Compound & Symmetry & Case & Functional & Remark & Result & measured \\
\hline
Ta4AlC3 & P63/mmc & - & vdW-DF3-opt2 & without LO-TO splitting & highest zone-center phonon 681 cm-1 & highest zone-centre phonon = 685 cm⁻¹ (α, highest Raman-active mode, E1g, Raman spectroscopy) \\
bcc potassium metal & - & - & r²SCAN+D3 & - & longitudinal speed of sound 2.49 km/s; transverse speed of sound 1.24 km/s; Debye temperature 93.1 K & longitudinal speed of sound = 2600 m/s, or 2.6 km/s, transverse speed of sound = 1230 m/s (at 12 MHz), Debye temperature = 91 K (calorimetric, limit T to 0 K) \\
gadolinium calcium oxyborate & #8 & - & PBE & - & electronic permittivity 3.23 & - \\
ZrPt & Cmcm & - & r²SCAN & - & lattice constant a 3.441 Å; lattice constant b 10.397 Å; lattice constant c 4.280 Å & - \\
wurtzite-derived beryllium silicon nitride & - & - & revTPSS & - & elastic constant C33 517 GPa; elastic constant C44 153 GPa; elastic constant C66 180 GPa & - \\
antiperovskite tetrairon nitride & - & - & OFR2 & - & magnetic moment 2.05 μB/atom & saturation moment per atom = 1.772 μB (powder, magnetization) \\
benitoite-type BaTiSi3O9 & - & - & rev-vdW-DF2 & - & elastic constant C33 210 GPa; elastic constant C44 54.7 GPa; elastic constant C66 59.3 GPa & - \\
CsErZnTe3 & Cmcm & - & B3LYP & - & formation energy -1.33 eV/atom & - \\
B2 YAu & - & - & rev-vdW-DF2 & - & volume 22.9 Å³/atom & volume = 22.54 Å³/atom (diffraction) \\
tetragonal barium molybdate & - & - & HSEsol & - & static dielectric constant 9.4 & static permittivity = 9.84 (microwave dielectric measurement) \\
barium magnesium fluoride & #36 & - & r²SCAN & - & bulk modulus 61 GPa & bulk modulus = 60.65 GPa (orthorhombic, 293 K, adiabatic, Hill average of single-crystal constants, ultrasonic pulse) \\
Heusler Pd2ZrAl & - & - & BLYP & - & lattice constant a 6.554 Å & a = 6.406 Å (polycrystal, powder XRD) \\
zircon-type ytterbium orthovanadate & - & - & revPBE & - & spin moment of Yb 0.80 μB & - \\
stibiocolumbite (NbSbO4) & - & - & PBE+D3 & - & electronic permittivity 6.22 & - \\
InGaO3 II & - & - & vdW-DF3-opt2 & - & lattice constant a 3.342 Å; lattice constant c 12.128 Å & a = 3.31, c = 12.039 Å (diffraction) \\
C15 LuFe2 & - & - & AM05 & - & magnetic moment 0.93 μB/atom & saturation moment per atom = 0.95 μB (lower end of the range 2.85-3.00 quoted from two earlier measurements) \\
cesium yttrium cadmium selenide (CsYCdSe3) & #63 & after r2SCAN+rVV10 structural relaxation & G0W0@r²SCAN & - & calculated band gap 3.78 eV & optical gap = 2.54 eV (for light along the 11.1 Å axis, at an unstated temperature, by optical absorption, on a single crystal) \\
copper zinc tin sulfide & #82 & - & HSE06 & - & calculated band gap 1.43 eV & - \\
ceria (CeO2) & Fm-3m & - & AM05 & - & elastic constant C33 352 GPa; elastic constant C44 57.1 GPa; elastic constant C66 57.1 GPa & C44 = 60 GPa (Brillouin scattering) \\
gamma′-Ni3Al & Pm-3m & - & vdW-DF3-opt2 & - & magnetic moment 0.18 μB/atom & saturation moment per atom = 0.0575 μB (L12) \\
ZrSiS & P4/nmm & - & r²SCAN, at 300 K with vibrations & - & volume 17.3 Å³/atom & volume = 16.95 Å³/atom (diffraction) \\
zirconium(IV) chloride & #13 & - & LAK & - & calculated band gap 4.05 eV & - \\
marokite (CaMn2O4) & - & - & PBE & - & volume 11.3 Å³/atom & volume = 10.82 Å³/atom (20 K, diffraction) \\
Bi2Mo3O12 & P21/c & - & B3LYP & of the electrons alone, at long wavelengths & refractive index 2.08; birefringence 0.142 & - \\